DFT results

crystal; space group; system; measured; theory; average volume per atom [Å³/atom]
cubic ordered Ga0.75Al0.25N; #215; ε_[111] = +1%, uniaxial; -; GFN1-xTB (tight binding); 12.8
Cs2Zn3N2S; P6/mmm; -; -; LDA; 27.2
tetragonal CsAuI3; #139; -; volume = 41.49 Å³/atom (297 K, diffraction); GGA-PBE; 44.9
SnZnO2; P3m1; -; -; SevenNet-l3i5 (machine-learned potential); 16.3
Hf3Nb2Mo3N8; Pm; +1.5% uniaxial strain along [100]; -; PET-OMat-S (machine-learned potential); 11.2
rhombohedral YZnGaO4 (yttrium zinc gallium oxide); #160; -0.8% isotropic strain within the (10-10) plane; -; GGA-PBEsol; 12.1
orthorhombic Mn-Fe-Co-Ni compound MnFeCo2Ni4; #25; ε_[100] = -2%, uniaxial; -; GGA-PBE; 11.2
Ga8P3As5; Amm2; -; -; r²SCAN; 21.8
orthorhombic ordered Ta0.5Nb0.5N; #44; +1.6% isotropic strain within the (001) plane; -; GGA-PBE; 11.1
hexagonal KSnPBr2; #187; -; -; PW91; 34.7
wurtzite HgTe; -; +2.4% isotropic strain within the (11-20) plane; unstrained HgTe (F-43m): volume = 33.85 Å³/atom (diffraction); r²SCAN; 36.4
trigonal ordered In0.25Ga0.75S; #156; ε_[1-100] = +3%, uniaxial; -; LDA; 21.8
rhombohedral MgGeSb2; #166; -; -; GGA-PBEsol; 24.3
La2FeAlO6; P4/mmm; -; -; GGA-PBEsol; 10.8
orthorhombic Ge2SbSe2I3; #63; -; -; rev-vdW-DF2; 29.8
Sr2ScNbO6; P4/mmm; -; -; SevenNet-l3i5 (machine-learned potential); 13.8
orthorhombic ordered W0.75Mo0.25S2; #44; -; -; PBE+D3(BJ); 17.4
orthorhombic PbSi2C3; #44; ε_[010] = +2.4%, uniaxial; -; GGA-PBE; 12.9
Fe3CoPdNi7; Pmm2; +0.75% biaxial strain in the (001) plane; -; PET-OMat-S (machine-learned potential); 11.5
tetragonal AlTaO4 (aluminum tantalum oxide); #115; -; AlTaO4 (C2/m): volume = 11.73 Å³/atom (diffraction); GGA-PBEsol; 9.8
In3AlP3Sb; Amm2; -; -; PET-OMat-S (machine-learned potential); 22.1
rhombohedral LiSr3IrO6 (lithium strontium iridium oxide); #167; +1% isotropic strain within the (0001) plane; -; GGA-PBEsol; 13.6
tetragonal CrTi3ZrN5 (chromium titanium zirconium nitride); #107; -2.4% isotropic strain within the (001) plane; -; GGA-PBEsol; 9.4
orthorhombic CuGaPCl; #24; +2% isotropic strain within the (100) plane; -; GGA-PBEsol; 20.5